Simulation summary

* Cd2CuGaSe4 (space group I-42m): hybrid DFT (HSE06) computed E_g^dir 1.32 eV, computed band-gap energy (incl. SOC) 1.22 eV
* ZnBeSe2 (space group I-42d): hybrid DFT (HSE06) computed E_g^dir 3.61 eV
* CaSb2Zn2 (space group P-3m1): hybrid DFT (HSE06) computed E_g^dir 0.49 eV, computed band-gap energy (incl. SOC) 0.24 eV [experiment: band gap 0.26 eV (polycrystal, thermal gap from the Seebeck maximum)]
* K2O11Sb4 (space group C2/m): hybrid DFT (HSE06) computed E_g^dir 3.93 eV
* hexagonal perovskite Ba5O15Ta4: hybrid DFT (HSE06) computed E_g^dir 4.54 eV
* Gd2HfS5 (space group Pnma): hybrid DFT (HSE06) computed E_g^dir 1.96 eV
* Ca12Bi7Ge12AsO48 (space group R-3): r2SCANh computed E_g^dir 3.85 eV, computed band-gap energy (incl. SOC) 3.47 eV, D_calc 5.66 g/cm³, energy relative to the most stable decomposition products 62 meV atom⁻¹
* BaBiFS2 (space group P4/nmm): HSE06+D3 computed E_g^dir 1.27 eV, computed band-gap energy (incl. SOC) 0.76 eV, D_calc 6.03 g/cm³, energy relative to the most stable decomposition products 38 meV atom⁻¹
* BaMg(CO3)2 (space group R-3c): hybrid DFT (HSE06) computed E_g^dir 6.37 eV, computed band-gap energy (incl. SOC) 6.38 eV, D_calc 3.78 g/cm³, energy relative to the most stable decomposition products 1 meV atom⁻¹ [experiment: BaMg(CO3)2 (norsethite, R32): density 3.838 g/cm³ (298 K, X-ray)]
* ordered In0.5Ga1.5O3 (space group Cm): hybrid DFT (HSE06) computed E_g^dir 3.57 eV, computed band-gap energy (incl. SOC) 3.31 eV [experiment: In0.5Ga1.5O3 (alloy): band gap 4.55 eV (PLD film); In0.5Ga1.5O3 (alloy, monoclinic beta-Ga2O3 type (dominant), C2/m): band gap 4.55 eV (film)]
* BaCaIn6O12Sr (space group P-6): hybrid DFT (HSE06) computed E_g^dir 3.59 eV, computed band-gap energy (incl. SOC) 3.55 eV
* CuTaF6 (space group R-3): hybrid DFT (HSE06) computed E_g^dir 2.78 eV, computed band-gap energy (incl. SOC) 2.63 eV
* Be2CaP2 (space group P-3m1): hybrid DFT (HSE06) computed E_g^dir 2.18 eV
* natrotantite (Na2O11Ta4): hybrid DFT (HSE06) computed E_g^dir 5.18 eV, computed band-gap energy (incl. SOC) 4.91 eV [experiment: smallest direct gap 4.5 eV (powder, UV-vis diffuse reflectance), band gap 4.1 eV (powder, UV-vis diffuse reflectance)]
* Ba4Au7(BF4)F28 (space group P1): hybrid DFT (HSE06) computed E_g^dir 4.71 eV, computed band-gap energy (incl. SOC) 4.53 eV
* calcium metagermanate perovskite (space group Pnma): hybrid DFT (HSE06) computed E_g^dir 3.96 eV, computed band-gap energy (incl. SOC) 3.89 eV
* Mg2Te3Zn (space group Cc): r2SCANh computed E_g^dir 3.11 eV, D_calc 4.31 g/cm³, energy relative to the most stable decomposition products 13 meV atom⁻¹
* Cu2MgP2S6 (space group R3): HSE06+D3 computed E_g^dir 3.76 eV, D_calc 3.29 g/cm³, energy relative to the most stable decomposition products 11 meV atom⁻¹
* molybdenum sesquioxide (Mo2O3) (space group R-3c): hybrid DFT (HSE06) computed E_g^dir 0.39 eV, D_calc 7.42 g/cm³
* As2CoO6 (space group P-31m): r2SCANh computed E_g^dir 3.50 eV, computed band-gap energy (incl. SOC) 3.47 eV, D_calc 5.75 g/cm³, energy relative to the most stable decomposition products -56 meV atom⁻¹
* FeIrO6Sr (space group P312): hybrid DFT (HSE06) computed E_g^dir 1.38 eV, D_calc 6.07 g/cm³, energy relative to the most stable decomposition products 122 meV atom⁻¹
* ordered CuIn0.5Al0.5Se2 (space group I-4): HSEsol computed E_g^dir 1.50 eV, computed band-gap energy (incl. SOC) 1.43 eV, D_calc 5.38 g/cm³, energy relative to the most stable decomposition products 3 meV atom⁻¹
* GeInSe3 (space group R-3): hybrid DFT (HSE06) computed E_g^dir 1.70 eV, computed band-gap energy (incl. SOC) 1.26 eV
* O24Si5Zn12Zr (space group P1): r2SCANh computed E_g^dir 4.36 eV, computed band-gap energy (incl. SOC) 4.36 eV, D_calc 4.36 g/cm³, energy relative to the most stable decomposition products 42 meV atom⁻¹